Relaxed structures from a DFT study of Si on Zn's site in ZnS (F-43m)

They can include metastable forms and reference structures, such as a clean host or a free molecule. Learned potentials proposed many of the starting structures, and made any amorphous part.

A periodic cell (S64SiZn63, charge -1, atomic moments summing to 0.5 μB), relaxed in r2SCAN:
128
Lattice="-10.7802 0 10.7802 0 10.7802 10.7802 -10.7802 10.7802 0" pbc="T T T"
Zn -8.11 8.108 0.038
Si -10.232 10.12 0.551
Zn -2.783 0.041 2.74
Zn -5.389 2.701 2.693
Zn -0.031 2.716 2.688
Zn -2.693 5.385 2.692
Zn -10.741 8.114 2.666
Zn -8.119 10.73 2.662
S -6.737 6.735 4.044
S -12.137 12.13 4.049
S -4.041 4.044 4.05
S -9.43 9.424 4.09
Zn -8.088 2.701 5.392
Zn -5.388 5.396 5.393
Zn -8.083 8.077 5.408
Zn -16.169 10.78 5.393
Zn -10.787 10.78 5.398
Zn -13.47 13.483 5.398
Zn -10.776 16.154 5.377
S -6.731 4.044 6.74
S -9.435 6.728 6.747
S -4.038 6.735 6.743
S -12.135 9.426 6.742
S -6.732 9.426 6.744
S -14.822 12.134 6.74
S -9.433 12.125 6.74
S -12.129 14.828 6.748
Zn -8.041 0.041 8
Zn -8.089 5.385 8.088
Zn -10.785 8.08 8.086
Zn -5.385 8.088 8.092
Zn -13.479 10.779 8.083
Zn -8.082 10.779 8.085
Zn -16.163 13.484 8.091
Zn -10.778 13.475 8.084
Zn -13.459 16.191 8.102
S -9.446 4.042 9.414
S -12.13 6.727 9.431
S -6.739 6.732 9.434
S -14.82 9.426 9.427
S -9.434 9.428 9.433
S -4.046 9.44 9.422
S -17.512 12.13 9.424
S -12.128 12.124 9.433
S -6.738 12.124 9.433
S -14.813 14.828 9.433
S -9.431 14.819 9.427
S -12.116 17.541 9.445
Zn -8.093 2.717 10.749
Zn -10.78 5.379 10.781
Zn -13.475 8.08 10.776
Zn -8.085 8.082 10.782
Zn -2.749 8.074 10.779
Zn -16.164 10.78 10.775
Zn -10.779 10.78 10.782
Zn -5.384 10.78 10.783
Zn -13.477 13.475 10.783
Zn -8.084 13.476 10.777
Zn -16.185 16.152 10.786
Zn -10.782 16.161 10.78
S -12.147 4.042 12.115
S -14.814 6.728 12.126
S -9.431 6.729 12.13
S -17.472 9.423 12.13
S -12.128 9.428 12.127
S -6.738 9.428 12.131
S -14.821 12.125 12.129
S -9.431 12.125 12.131
S -4.057 12.15 12.119
S -17.52 14.808 12.127
S -12.135 14.819 12.13
S -6.735 14.816 12.127
S -14.851 17.48 12.132
S -9.428 17.465 12.132
S -20.162 12.224 12.179
S -12.356 20.109 12.293
Zn -16.153 8.078 13.478
Zn -10.779 8.082 13.476
Zn -13.476 10.779 13.479
Zn -8.081 10.781 13.481
Zn -16.185 13.458 13.487
Zn -10.784 13.476 13.477
Zn -18.866 16.156 13.476
Zn -13.473 16.176 13.491
Zn -8.082 16.153 13.479
Zn -16.17 18.857 13.477
S -12.127 6.733 14.822
S -14.817 9.426 14.83
S -9.431 9.428 14.823
S -17.523 12.095 14.818
S -12.128 12.124 14.823
S -6.735 12.133 14.826
S -20.215 14.808 14.822
S -14.826 14.808 14.823
S -9.434 14.816 14.827
S -17.522 17.503 14.82
S -12.107 17.5 14.833
S -14.849 20.198 14.85
Zn -13.468 8.089 16.178
Zn -16.167 10.784 16.174
Zn -10.778 10.78 16.178
Zn -18.855 13.458 16.156
Zn -13.48 13.471 16.182
Zn -16.17 16.162 16.171
Zn -10.793 16.155 16.185
Zn -13.466 18.846 16.16
Zn -18.865 18.858 16.172
S -12.138 9.441 17.516
S -14.819 12.113 17.523
S -9.443 12.15 17.505
S -17.519 14.808 17.515
S -12.127 14.806 17.526
S -20.21 17.481 17.491
S -14.823 17.506 17.518
S -17.493 20.198 17.494
Zn -10.782 8.075 18.814
Zn -13.42 10.841 18.922
Zn -10.848 13.418 18.92
Zn -16.16 13.471 18.861
Zn -18.852 16.175 18.868
Zn -13.48 16.153 18.861
Zn -16.181 18.847 18.874
S -20.047 20.109 19.992
S -14.815 14.806 20.214
S -17.506 17.498 20.232
S -12.067 12.064 20.276
Zn -13.422 13.418 21.494
Zn -16.156 16.154 21.549

A periodic cell (S64SiZn63, charge +1, atomic moments summing to 0.6 μB), relaxed in r2SCAN:
128
Lattice="-10.7802 0 10.7802 0 10.7802 10.7802 -10.7802 10.7802 0" pbc="T T T"
Zn -5.378 5.378 -0.001
Zn -2.704 2.693 0.055
Zn -5.416 2.725 2.699
Zn -0.059 2.725 2.728
Zn -2.706 5.406 2.699
Zn -5.391 8.085 2.694
Zn -8.079 10.745 2.701
Zn -2.789 0.05 2.776
S -4.044 4.048 4.042
S -6.743 6.743 4.037
S -9.45 9.435 4.038
S -12.14 12.13 4.063
Zn -5.39 0.016 5.391
Zn -8.081 2.725 5.364
Zn -2.702 2.721 5.409
Zn -10.781 5.378 5.402
Zn -5.393 5.4 5.388
Zn -0.002 5.383 5.383
Zn -13.48 8.083 5.403
Zn -8.087 8.085 5.389
Zn -2.701 8.082 5.379
Zn -10.785 10.779 5.41
Zn -5.386 10.771 5.394
Zn -8.088 13.467 5.396
S -6.739 4.049 6.736
S -9.438 6.74 6.736
S -4.042 6.743 6.738
S -12.133 9.43 6.742
S -6.746 9.432 6.739
S -14.821 12.135 6.74
S -9.436 12.126 6.741
S -12.124 14.831 6.748
Zn -8.003 0.051 7.992
Zn -10.725 2.693 8.076
Zn -5.371 2.721 8.079
Zn -13.47 5.384 8.09
Zn -8.081 5.406 8.074
Zn -2.693 5.403 8.088
Zn -16.157 8.083 8.081
Zn -10.78 8.09 8.088
Zn -5.402 8.082 8.079
Zn -2.696 10.721 8.084
Zn -13.475 10.786 8.086
Zn -8.092 10.779 8.09
Zn -10.783 13.474 8.09
Zn -5.392 13.465 8.09
Zn -8.083 16.154 8.084
S -9.438 4.052 9.435
S -12.132 6.738 9.429
S -6.741 6.736 9.435
S -14.819 9.43 9.428
S -9.434 9.43 9.435
S -4.055 9.43 9.444
S -17.497 12.13 9.421
S -12.127 12.125 9.433
S -6.745 12.127 9.433
S -14.812 14.831 9.437
S -9.437 14.822 9.435
S -12.121 17.542 9.44
Zn -8.052 2.725 10.721
Zn -10.781 5.42 10.78
Zn -5.397 5.383 10.778
Zn -13.473 8.091 10.78
Zn -8.089 8.089 10.779
Zn -2.745 8.055 10.777
Zn -16.15 10.779 10.776
Zn -10.781 10.781 10.78
Zn -5.419 10.779 10.783
Zn -13.471 13.474 10.777
Zn -8.093 13.474 10.781
Zn -10.783 16.166 10.778
Si -10.732 21.441 10.829
S -12.126 4.052 12.122
S -14.824 6.74 12.122
S -9.429 6.737 12.132
S -17.523 9.435 12.111
S -12.126 9.43 12.126
S -6.743 9.427 12.133
S -20.271 12.109 12.068
S -14.819 12.127 12.125
S -9.433 12.124 12.127
S -4.072 12.132 12.135
S -17.527 14.804 12.128
S -12.126 14.822 12.124
S -6.754 14.835 12.121
S -14.836 17.501 12.143
S -9.45 17.55 12.111
S -12.233 20.234 12.197
Zn -8.088 5.388 13.472
Zn -10.782 8.089 13.472
Zn -5.402 8.084 13.48
Zn -13.471 10.779 13.469
Zn -8.086 10.785 13.474
Zn -16.165 13.467 13.473
Zn -10.779 13.474 13.468
Zn -13.477 16.154 13.478
Zn -8.097 16.191 13.464
Zn -10.796 18.849 13.501
S -12.125 6.736 14.82
S -14.821 9.432 14.815
S -9.427 9.427 14.818
S -17.529 12.116 14.812
S -12.127 12.127 14.816
S -6.74 12.134 14.82
S -20.213 14.804 14.814
S -14.823 14.806 14.829
S -9.44 14.835 14.807
S -17.52 17.501 14.821
S -12.14 17.503 14.834
S -14.848 20.197 14.85
Zn -10.777 10.779 16.142
Zn -8.081 8.084 16.159
Zn -13.471 13.465 16.169
Zn -16.17 16.164 16.171
S -12.116 9.43 17.506
S -14.798 12.11 17.543
S -9.426 12.132 17.488
S -17.513 14.807 17.518
S -12.122 14.787 17.544
S -20.198 17.501 17.506
S -14.818 17.499 17.523
S -17.492 20.198 17.493
Zn -10.783 8.056 18.817
S -20.143 20.237 20.11
S -14.796 14.787 20.219
S -17.507 17.504 20.202
S -12.014 12.015 20.326
Zn -18.84 18.85 21.546

A periodic cell (S64SiZn63), relaxed in r2SCAN:
128
Lattice="-10.7802 0 10.7802 0 10.7802 10.7802 -10.7802 10.7802 0" pbc="T T T"
Zn -8.059 8.091 0.045
Zn -2.702 2.73 0.054
Zn -2.702 0.056 2.733
Zn -5.396 2.701 2.697
Zn -8.085 5.39 2.695
Zn -10.736 8.091 2.721
S -4.046 4.042 4.04
S -6.742 6.738 4.038
S -9.418 9.451 4.043
S -12.113 12.147 4.047
Zn -8.083 2.701 5.384
Zn -2.696 2.693 5.385
Zn -5.396 5.391 5.385
Zn -13.476 8.087 5.391
Zn -8.094 8.089 5.382
Zn -10.783 10.781 5.386
Zn -5.409 10.781 5.371
S -6.741 4.042 6.735
S -9.438 6.735 6.735
S -4.047 6.736 6.733
S -12.13 9.43 6.735
S -6.749 9.433 6.728
S -14.826 12.123 6.734
S -9.436 12.128 6.738
S -12.132 14.816 6.729
Zn -0.035 8.051 8.043
Zn -2.733 10.748 8.047
Zn -8.047 0.056 8.079
Zn -10.727 2.73 8.079
Zn -5.395 2.693 8.084
Zn -13.474 5.391 8.087
Zn -8.091 5.387 8.086
Zn -2.709 5.365 8.072
Zn -16.169 8.087 8.085
Zn -10.784 8.085 8.083
Zn -5.424 8.076 8.069
Zn -13.478 10.779 8.083
Zn -8.091 10.78 8.081
Zn -10.785 13.474 8.081
Zn -5.391 13.475 8.084
Zn -8.087 16.171 8.085
S -9.417 4.045 9.448
S -12.129 6.735 9.431
S -6.746 6.73 9.431
S -14.825 9.431 9.431
S -9.435 9.43 9.431
S -4.105 9.428 9.426
S -17.514 12.148 9.447
S -12.13 12.125 9.431
S -6.746 12.132 9.428
S -14.831 14.816 9.429
S -9.431 14.817 9.429
S -12.135 17.462 9.426
Si -0.804 9.983 9.976
Zn -2.738 8.05 10.747
Zn -10.782 5.389 10.778
Zn -5.408 5.375 10.78
Zn -13.477 8.085 10.777
Zn -8.089 8.083 10.778
Zn -16.175 10.781 10.777
Zn -10.782 10.78 10.778
Zn -5.42 10.782 10.779
Zn -13.479 13.474 10.776
Zn -8.089 13.475 10.779
Zn -10.781 16.148 10.779
Zn -5.394 16.172 10.777
Zn -18.916 13.431 10.854
S -12.113 4.045 12.144
S -14.826 6.735 12.123
S -9.433 6.737 12.127
S -12.129 9.43 12.125
S -6.744 9.428 12.132
S -17.518 9.451 12.143
S -20.281 12.067 12.06
S -14.823 12.128 12.124
S -9.433 12.126 12.127
S -4.054 12.125 12.124
S -17.519 14.822 12.133
S -12.132 14.817 12.13
S -6.742 14.821 12.125
S -14.835 17.506 12.127
S -9.437 17.513 12.123
S -12.128 20.228 12.15
Zn -18.916 10.862 13.425
Zn -21.487 13.431 13.426
Zn -13.475 5.387 13.47
Zn -16.179 8.089 13.466
Zn -10.782 8.083 13.471
Zn -5.391 8.086 13.475
Zn -13.479 10.78 13.469
Zn -8.087 10.78 13.473
Zn -16.175 13.478 13.476
Zn -10.782 13.475 13.472
Zn -18.864 16.166 13.476
Zn -13.476 16.171 13.473
S -12.13 6.73 14.814
S -14.833 9.433 14.811
S -9.428 9.428 14.817
S -17.52 12.133 14.821
S -12.133 12.132 14.815
S -6.741 12.126 14.82
S -20.208 14.822 14.823
S -14.818 14.824 14.825
S -9.435 14.821 14.819
S -17.516 17.519 14.825
S -12.126 17.526 14.813
S -14.817 20.215 14.817
Zn -13.492 8.076 16.136
Zn -10.781 10.782 16.14
Zn -10.78 5.375 16.153
Zn -8.085 8.086 16.169
Zn -5.392 10.778 16.168
Zn -18.865 13.478 16.166
Zn -13.477 13.475 16.169
Zn -16.171 16.17 16.17
Zn -10.784 16.172 16.167
S -12.135 9.428 17.455
S -14.835 12.122 17.506
S -9.436 12.125 17.507
S -17.516 14.824 17.523
S -12.125 14.814 17.523
S -20.215 17.506 17.506
S -14.822 17.514 17.519
S -17.524 20.215 17.524
S -12.112 12.148 20.229
S -14.817 14.814 20.216
S -17.528 17.526 20.215
S -20.191 20.229 20.214

A periodic cell (S27SiZn26), relaxed in r2SCAN with forces of up to 0.10 eV/Å left:
54
Lattice="-8.0852 0 8.0852 0 8.0852 8.0852 -8.0852 8.0852 0" pbc="T T T"
Zn -2.64 2.639 0.009
Zn -0.013 2.685 2.675
Zn -5.422 2.79 2.652
Zn -2.811 0.095 2.79
S -4.043 4.079 4.026
S -6.759 6.746 4.032
S -9.446 9.47 4.064
Zn -5.279 0.092 5.263
Zn -8.063 2.646 5.426
Zn -2.672 2.783 5.401
Zn -5.402 5.413 5.378
Zn -8.097 8.104 5.388
Zn -2.648 8.055 5.419
S -6.736 4.041 6.732
S -9.43 6.734 6.727
S -4.054 6.736 6.745
S -6.746 9.443 6.737
S -12.094 9.471 6.713
S -9.411 12.209 6.747
Zn -5.395 2.691 8.06
Zn -8.081 5.399 8.076
Zn -2.753 5.384 8.124
Zn -10.771 8.104 8.062
Zn -5.399 8.101 8.086
Zn -8.085 10.819 8.071
Si -7.986 15.782 8.166
S -9.424 4.038 9.419
S -12.121 6.741 9.396
S -6.729 6.729 9.427
S -14.849 9.413 9.391
S -9.418 9.444 9.411
S -4.08 9.474 9.434
S -12.149 12.072 9.443
S -6.762 12.218 9.39
S -9.695 14.78 9.65
Zn -10.775 5.411 10.756
Zn -13.478 8.078 10.761
Zn -8.07 8.101 10.759
Zn -10.776 10.761 10.788
Zn -13.474 13.462 10.772
Zn -8.147 13.482 10.81
S -9.404 6.733 12.104
S -12.101 9.378 12.139
S -6.722 9.47 12.081
S -14.802 12.065 12.091
S -12.118 14.777 12.118
S -9.422 12.064 12.167
Zn -8.028 5.381 13.407
Zn -13.453 10.758 13.465
Zn -10.771 13.457 13.473
S -14.575 14.764 14.541
S -12.067 12.053 14.819
S -9.307 9.292 14.933
Zn -13.423 13.475 16.089

A periodic cell (S64SiZn63), relaxed in r2SCAN:
128
Lattice="-10.7802 0 10.7802 0 10.7802 10.7802 -10.7802 10.7802 0" pbc="T T T"
Zn -2.654 2.636 0.032
Zn -5.422 2.74 2.696
Zn -0.026 2.704 2.709
Zn -2.832 0.056 2.819
S -4.05 4.06 4.046
S -6.749 6.754 4.032
S -9.455 9.441 4.031
S -12.15 12.147 4.07
Zn -5.388 0.033 5.393
Zn -8.086 2.739 5.362
Zn -2.699 2.738 5.414
Zn -5.396 5.42 5.385
Zn -8.101 8.098 5.378
Zn -10.794 10.785 5.393
Zn -5.379 10.769 5.4
Zn -8.082 13.464 5.391
S -6.735 4.06 6.732
S -9.436 6.738 6.735
S -4.041 6.749 6.739
S -12.133 9.427 6.74
S -6.748 9.43 6.739
S -14.818 12.15 6.743
S -9.439 12.127 6.74
S -12.123 14.847 6.756
Zn -7.961 0.053 7.951
Zn -10.749 2.636 8.127
Zn -5.369 2.736 8.083
Zn -8.089 5.397 8.082
Zn -2.679 5.431 8.103
Zn -10.782 8.085 8.086
Zn -5.396 8.088 8.085
Zn -2.65 10.743 8.129
Zn -13.478 10.784 8.083
Zn -8.089 10.784 8.088
Zn -10.782 13.48 8.089
Zn -5.374 13.454 8.088
Zn -8.07 16.15 8.078
S -9.433 4.042 9.433
S -12.129 6.729 9.432
S -6.739 6.731 9.434
S -14.821 9.426 9.427
S -9.431 9.427 9.434
S -4.052 9.426 9.446
S -17.492 12.146 9.413
S -12.126 12.123 9.435
S -6.74 12.125 9.438
S -14.806 14.847 9.438
S -9.439 14.828 9.438
S -12.116 17.574 9.445
Zn -8.073 2.703 10.755
Zn -10.78 5.393 10.781
Zn -13.474 8.085 10.778
Zn -8.084 8.083 10.782
Zn -16.167 10.784 10.768
Zn -10.779 10.777 10.782
Zn -5.399 10.778 10.79
Zn -13.472 13.48 10.778
Zn -8.09 13.478 10.78
Zn -16.185 16.156 10.788
Zn -10.781 16.2 10.779
Zn -13.537 18.841 10.82
Si -10.663 21.252 10.899
S -12.128 4.042 12.128
S -14.824 6.737 12.125
S -9.431 6.73 12.129
S -17.529 9.44 12.106
S -12.127 9.427 12.13
S -6.739 9.425 12.136
S -14.82 12.127 12.122
S -9.432 12.123 12.128
S -4.081 12.146 12.148
S -20.214 12.17 12.129
S -17.52 14.799 12.127
S -12.122 14.828 12.121
S -6.761 14.849 12.12
S -9.454 17.587 12.105
S -14.859 17.475 12.155
S -12.4 20.144 12.349
Zn -8.115 16.219 13.447
Zn -13.479 5.396 13.473
Zn -16.181 8.096 13.461
Zn -10.779 8.083 13.477
Zn -18.869 10.782 13.471
Zn -13.473 10.783 13.472
Zn -8.082 10.784 13.48
Zn -16.169 13.466 13.478
Zn -10.78 13.479 13.471
Zn -18.873 16.15 13.468
Zn -13.481 16.152 13.489
Zn -16.182 18.856 13.492
Zn -10.845 18.865 13.508
S -12.126 6.73 14.822
S -14.82 9.429 14.812
S -9.425 9.424 14.822
S -17.512 12.109 14.827
S -12.122 12.125 14.821
S -6.741 12.148 14.821
S -20.213 14.798 14.821
S -14.819 14.794 14.837
S -9.44 14.848 14.802
S -17.524 17.479 14.816
S -12.144 17.478 14.864
S -14.882 20.189 14.89
Zn -13.474 8.088 16.165
Zn -10.77 10.778 16.163
Zn -13.472 13.455 16.185
Zn -10.787 16.14 16.202
Zn -21.554 16.152 16.154
Zn -16.168 16.155 16.173
Zn -18.85 18.855 16.16
Zn -13.489 18.85 16.187
S -12.112 9.424 17.51
S -9.413 12.143 17.482
S -17.502 14.792 17.52
S -20.185 17.47 17.478
S -14.804 17.469 17.535
S -17.45 20.188 17.457
S -14.789 12.088 17.55
S -12.107 14.762 17.557
Zn -21.518 18.836 18.803
Zn -13.461 16.132 18.879
Zn -16.153 18.849 18.851
S -19.986 20.132 19.936
S -14.783 14.761 20.233
S -17.473 17.474 20.196
S -12.012 12.001 20.33
Zn -18.828 18.862 21.495
Zn -16.137 16.138 21.555

A periodic cell (S64SiZn63, charge -1, atomic moments summing to 0.5 μB), relaxed in r2SCAN:
128
Lattice="-10.7802 0 10.7802 0 10.7802 10.7802 -10.7802 10.7802 0" pbc="T T T"
Zn -10.781 8.091 2.719
Zn -2.734 0.034 2.751
S -4.052 4.046 4.04
S -6.747 6.751 4.031
S -9.436 9.448 4.037
S -12.123 12.144 4.048
Zn -2.693 2.701 5.387
Zn -10.787 5.401 5.384
Zn -5.398 5.404 5.38
Zn -8.098 8.107 5.377
Zn -10.786 10.785 5.386
S -6.739 4.046 6.726
S -9.434 6.746 6.734
S -4.047 6.744 6.731
S -12.131 9.432 6.739
S -6.748 9.435 6.732
S -14.823 12.131 6.735
S -9.434 12.126 6.741
S -12.128 14.82 6.737
Zn -8.028 0.035 8.043
Zn -5.392 2.701 8.085
Zn -10.732 2.78 8.06
Zn -13.473 5.39 8.086
Zn -8.082 5.4 8.084
Zn -2.696 5.391 8.083
Zn -10.781 8.089 8.085
Zn -5.423 8.08 8.079
Zn -13.477 10.783 8.082
Zn -8.085 10.783 8.087
Zn -10.779 13.476 8.084
Zn -2.496 10.584 8.282
S -9.399 4.065 9.447
S -12.125 6.74 9.434
S -6.744 6.729 9.442
S -14.82 9.431 9.428
S -9.433 9.433 9.435
S -17.511 12.144 9.435
S -12.127 12.126 9.432
S -6.742 12.129 9.436
S -14.822 14.82 9.431
S -9.431 14.823 9.43
S -12.13 17.504 9.429
S -4.117 9.387 9.467
Si -0.607 10.246 10.171
Zn -13.496 2.78 10.828
Zn -16.175 5.4 10.773
Zn -10.778 5.389 10.781
Zn -18.838 8.092 10.778
Zn -13.474 8.089 10.778
Zn -8.088 8.085 10.784
Zn -16.173 10.785 10.773
Zn -10.781 10.781 10.779
Zn -5.406 10.783 10.789
Zn -18.919 13.417 10.84
Zn -13.475 13.476 10.78
Zn -8.088 13.478 10.775
Zn -16.192 16.143 10.795
Zn -10.785 16.173 10.774
Zn -13.51 18.836 10.787
S -14.825 6.745 12.125
S -9.424 6.732 12.134
S -17.522 9.45 12.125
S -12.123 9.432 12.127
S -6.743 9.428 12.138
S -20.265 12.065 12.073
S -14.817 12.126 12.125
S -9.434 12.126 12.125
S -4.049 12.142 12.127
S -17.523 14.795 12.134
S -12.129 14.823 12.128
S -6.751 14.835 12.123
S -14.851 17.469 12.148
S -9.445 17.54 12.113
S -12.11 4.065 12.162
S -12.281 20.12 12.281
Zn -18.911 10.849 13.43
Zn -21.497 13.417 13.421
Zn -13.475 5.399 13.478
Zn -16.183 8.107 13.46
Zn -10.775 8.083 13.471
Zn -13.473 10.781 13.475
Zn -8.084 10.781 13.474
Zn -16.174 13.466 13.488
Zn -10.784 13.478 13.471
Zn -5.403 13.489 13.465
Zn -18.86 16.149 13.478
Zn -13.487 16.151 13.496
Zn -8.102 16.195 13.457
Zn -16.171 18.853 13.477
S -12.116 6.728 14.815
S -14.828 9.435 14.812
S -9.419 9.425 14.814
S -17.503 12.111 14.836
S -12.122 12.128 14.817
S -6.74 12.135 14.818
S -20.204 14.796 14.816
S -14.811 14.785 14.849
S -9.438 14.836 14.808
S -17.509 17.496 14.827
S -12.135 17.506 14.831
S -14.845 20.204 14.842
Zn -13.48 8.079 16.135
Zn -10.768 10.78 16.15
Zn -21.544 16.143 16.148
Zn -16.137 10.8 16.203
Zn -5.392 10.782 16.167
Zn -13.487 13.42 16.224
Zn -18.851 13.466 16.166
Zn -8.095 13.489 16.154
Zn -16.164 16.148 16.174
Zn -18.86 18.851 16.167
Zn -13.476 18.863 16.17
S -12.091 9.387 17.44
S -9.431 12.141 17.507
S -17.49 14.785 17.528
S -12.131 14.842 17.497
S -20.192 17.47 17.488
S -14.822 17.512 17.517
S -17.497 20.204 17.494
S -14.748 12.03 17.591
Zn -10.772 8.056 18.83
Zn -16.115 13.42 18.852
Zn -18.844 16.151 18.852
Zn -16.169 18.862 18.863
S -20.058 20.12 20.058
S -12.172 12.368 20.167
S -14.841 14.842 20.209
S -17.508 17.505 20.204

A periodic cell (S27SiZn26, charge -1, atomic moments summing to 0.5 μB), relaxed in r2SCAN with forces of up to 0.11 eV/Å left:
54
Lattice="-8.0852 0 8.0852 0 8.0852 8.0852 -8.0852 8.0852 0" pbc="T T T"
Zn -2.647 2.637 0.016
Zn -7.902 5.897 2.252
Zn -8.085 10.724 2.642
Zn -5.432 2.781 2.696
Zn -2.85 0.075 2.852
S -4.036 4.086 4.032
S -6.714 6.775 4.034
S -9.46 9.465 4.077
Zn -5.383 0.14 5.385
Zn -2.701 2.773 5.422
Zn -5.406 5.393 5.396
Zn -8.096 8.093 5.382
Zn -5.373 10.746 5.376
Zn -8.135 2.666 5.468
S -6.744 4.041 6.745
S -9.44 6.735 6.725
S -4.043 6.762 6.72
S -9.385 12.187 6.717
S -6.747 9.433 6.752
S -12.113 9.487 6.752
Zn -2.272 5.867 7.912
Zn -13.386 5.366 8.024
Zn -8.075 5.413 8.077
Zn -10.751 8.131 8.065
Zn -5.387 8.086 8.099
Zn -13.541 10.763 8.143
Zn -8.089 10.816 8.084
Si -8.167 15.5 8.13
S -14.939 9.304 9.322
S -9.425 4.042 9.429
S -6.723 6.731 9.45
S -12.113 6.759 9.399
S -9.425 9.467 9.428
S -12.188 12.051 9.395
S -6.725 12.198 9.38
S -4.083 9.463 9.465
S -10.105 14.334 10.111
Zn -13.481 8.139 10.743
Zn -10.769 5.432 10.76
Zn -8.07 8.127 10.753
Zn -10.791 10.883 10.796
Zn -13.407 13.428 10.752
S -9.406 6.755 12.113
S -12.099 9.413 12.114
S -6.751 9.486 12.115
S -14.805 12.053 12.079
S -9.392 12.037 12.207
S -12.264 14.806 12.274
Zn -8.033 5.359 13.378
Zn -10.745 13.428 13.414
Zn -10.747 8.121 13.496
S -14.72 14.813 14.707
S -12.074 12.051 14.812
S -9.31 9.274 14.972

A periodic cell (S27SiZn26, charge -2), relaxed in r2SCAN:
54
Lattice="-8.0852 0 8.0852 0 8.0852 8.0852 -8.0852 8.0852 0" pbc="T T T"
Zn -2.829 0.134 2.761
S -4.076 4.096 4.011
S -6.776 6.785 3.985
S -9.458 9.49 4.027
Zn -5.327 0.133 5.261
Zn -5.44 5.466 5.345
Zn -8.112 2.708 5.444
Zn -2.719 2.746 5.368
Zn -8.108 8.121 5.354
Zn -1.915 7.355 6.171
S -6.736 4.096 6.716
S -9.457 6.77 6.715
S -12.143 9.49 6.714
S -6.758 9.455 6.719
S -9.454 12.118 6.718
S -4.121 6.718 6.753
Si -8.287 15.356 7.892
Zn -10.727 2.709 8.06
Zn -5.483 2.699 8.124
Zn -8.106 5.418 8.065
Zn -2.797 5.359 8.092
Zn -10.816 8.121 8.066
Zn -5.41 8.113 8.063
Zn -8.111 10.798 8.06
S -9.454 4.096 9.437
S -12.184 6.783 9.395
S -6.746 6.754 9.424
S -14.858 9.43 9.395
S -9.451 9.456 9.415
S -4.102 9.511 9.408
S -6.8 12.225 9.372
S -12.174 12.055 9.457
S -9.83 14.713 9.693
Zn -8.045 2.697 10.687
Zn -10.826 5.465 10.734
Zn -5.456 10.896 10.716
Zn -5.396 5.382 10.776
Zn -8.107 8.113 10.761
Zn -13.472 8.272 10.783
Zn -8.176 13.548 10.77
Zn -10.862 10.728 10.861
S -9.416 6.717 12.051
S -6.764 9.511 12.07
S -14.798 12.053 12.084
S -9.441 12.097 12.144
S -12.14 14.828 12.118
S -12.038 9.326 12.219
Zn -8.077 5.356 13.375
Zn -13.394 10.727 13.396
Zn -10.795 13.474 13.459
S -14.566 14.714 14.433
S -12.109 12.098 14.814
S -9.26 9.49 14.997
Zn -13.484 13.545 16.08

A periodic cell (S27SiZn26, charge +1, atomic moments summing to 0.6 μB), relaxed in r2SCAN:
54
Lattice="-8.0852 0 8.0852 0 8.0852 8.0852 -8.0852 8.0852 0" pbc="T T T"
Zn -2.711 2.72 0.057
Zn -5.404 2.749 2.682
Zn -0.059 2.698 2.698
Zn -8.092 5.386 2.729
Zn -5.39 8.025 2.696
Zn -2.767 0.065 2.772
S -4.039 4.053 4.045
S -6.753 6.735 4.061
S -9.445 9.449 4.072
Zn -5.313 0.065 5.319
Zn -8.029 2.719 5.375
Zn -2.675 2.756 5.41
Zn -10.773 5.393 5.397
Zn -5.374 5.409 5.391
Zn -8.092 8.1 5.405
Zn -2.711 8.056 5.375
Zn -5.397 10.769 5.392
S -6.737 4.06 6.738
S -9.435 6.736 6.735
S -12.098 9.449 6.727
S -6.742 9.432 6.745
S -4.043 6.749 6.76
S -9.407 12.171 6.764
Zn -5.387 2.699 8.025
Zn -13.439 5.385 8.079
Zn -8.087 5.419 8.085
Zn -2.735 5.375 8.098
Zn -10.764 8.099 8.079
Zn -5.401 8.102 8.095
Zn -8.082 10.787 8.088
Si -8.113 16.035 8.058
S -14.927 9.323 9.327
S -9.432 4.059 9.435
S -12.109 6.735 9.418
S -6.737 6.738 9.433
S -9.425 9.432 9.43
S -4.061 9.451 9.445
S -12.16 12.086 9.44
S -6.754 12.169 9.416
S -9.524 14.852 9.521
Zn -10.777 5.41 10.797
Zn -5.399 5.396 10.771
Zn -8.075 8.101 10.77
Zn -10.778 10.769 10.774
S -9.409 6.748 12.129
S -12.143 9.412 12.112
S -6.725 9.45 12.11
S -14.815 12.086 12.096
S -9.437 12.098 12.142
S -12.127 14.792 12.128
Zn -8.072 5.375 13.438
S -14.732 14.85 14.733
S -12.113 12.098 14.817
S -9.363 9.37 14.896

A periodic cell (S27SiZn26, charge +2), relaxed in HSE06:
54
Lattice="-8.0852 0 8.0852 0 8.0852 8.0852 -8.0852 8.0852 0" pbc="T T T"
Zn -2.741 2.744 0.071
Zn -5.36 5.362 0.069
Zn -2.732 0.076 2.731
Zn -5.386 2.7 2.701
Zn -0.069 2.741 2.739
Zn -8.017 5.358 2.728
Zn -2.698 5.389 2.699
Zn -5.355 8.023 2.731
S -4.039 4.037 4.043
S -6.741 6.739 4.056
S -9.423 9.422 4.056
Zn -5.349 0.08 5.347
Zn -8.018 2.736 5.353
Zn -2.698 2.699 5.387
Zn -10.768 5.41 5.403
Zn -5.386 5.387 5.386
Zn -0.068 5.36 5.356
Zn -2.733 8.026 5.352
Zn -8.082 8.089 5.416
Zn -5.404 10.773 5.403
S -6.747 4.051 6.747
S -9.429 6.738 6.74
S -4.053 6.74 6.741
S -12.112 9.421 6.748
S -6.738 9.429 6.741
S -9.426 12.111 6.742
Zn -5.347 2.741 8.014
Zn -2.728 5.36 8.016
Zn -8.087 5.424 8.087
Si -16.166 8.087 8.085
Zn -10.752 8.087 8.089
Zn -5.415 8.088 8.082
Zn -8.086 10.76 8.085
S -14.916 9.331 9.34
S -9.331 14.914 9.334
S -9.424 4.048 9.427
S -12.115 6.739 9.43
S -6.738 6.738 9.431
S -9.429 9.429 9.433
S -4.054 9.424 9.424
S -12.125 12.128 9.439
S -6.741 12.108 9.43
Zn -5.402 5.411 10.768
Zn -8.089 8.086 10.753
Zn -10.767 10.775 10.766
S -9.429 6.741 12.119
S -12.128 9.438 12.127
S -6.749 9.422 12.115
S -14.815 12.128 12.132
S -9.436 12.126 12.128
S -12.125 14.816 12.128
S -12.133 12.129 14.818
S -9.337 9.329 14.922
S -14.918 14.914 14.92
